Simulation summary

With CAM-B3LYP, we obtain for Zn substituting for Cu in Cu2SiS3 (Cmc21) (1 in 12) (remark: doubtful) a calculated largest eigenvalue gap in the neighborhood of the Fermi level of 3.597 eV. Measurements on undoped Cu2SiS3 (Cc) find a band gap of 2.56 eV (powder).
With DD-RSH-CAM, we obtain for Pb on the Cu site in 2H beta-CuCNS (sublattice concentration 1/8) (remark: doubtful) a calculated largest eigenvalue gap in the neighborhood of the Fermi level of 1.823 eV. In experiments on undoped CuCNS (P63mc), the band gap is 3.6 eV.
Calculations on monoclinic KNaZn3O4 (Cm) with DFT-r2SCAN yield a calculated largest eigenvalue gap in the neighborhood of the Fermi level of 1.704 eV and a calculated E_LUMO − E_HOMO of 1.704 eV.
Calculations on Pt on the Cu site in orthorhombic AgCu2PS4 (Pmn21) (sublattice concentration 1/8) with HISS (remark: doubtful) yield a calculated largest eigenvalue gap in the neighborhood of the Fermi level of 1.761 eV.
Calculations on Si7C2Ge5 (C2) with r²SCAN+SOC yield a calculated largest eigenvalue gap in the neighborhood of the Fermi level of 0.691 eV and a calculated E_LUMO − E_HOMO of 0.691 eV.
Calculations on rhombohedral Sr3Lu4O9 (R3) with DFT-HSE06 yield a calculated largest eigenvalue gap in the neighborhood of the Fermi level of 4.993 eV and a calculated E_LUMO − E_HOMO of 4.993 eV.
With HSE12s, we obtain for Ga7SeN8 (Cm) (close pair) a calculated largest eigenvalue gap in the neighborhood of the Fermi level of 1.998 eV and a calculated E_LUMO − E_HOMO of 1.998 eV.
Calculations on a neutral native Ge interstitial in tetragonal Ge2Si5 (I-4m2) (calculated in a cell of 70 atoms) with DFT-HSE06 yield a calculated largest eigenvalue gap in the neighborhood of the Fermi level of 0.876 eV and a calculated E_LUMO − E_HOMO of 0.000 eV.